First-principles data

SevenNet-l3i5 (machine-learned potential) predicts that HfPtSi (Pnma, #62) has a volume of 16.3 Å^3/atom. Experiment gives HfPtSi (Pnma) a volume of 15.91 Å³/atom (diffraction).
PBEsol predicts that ordered Zr0.5Ti0.5N (C2/m, #12) has a volume of 10.6 Å^3/atom.